Computed values

At the PET-MAD-S 1.6 (machine-learned potential) level, 2H-LiNbS2 [P63/mmc] (-0.5% uniaxial strain along [0001]) shows a volume of 15.8 Å³ per atom. Experiment gives unstrained LiNbS2 (P63/mmc) a volume of 15.49 Å³/atom (diffraction).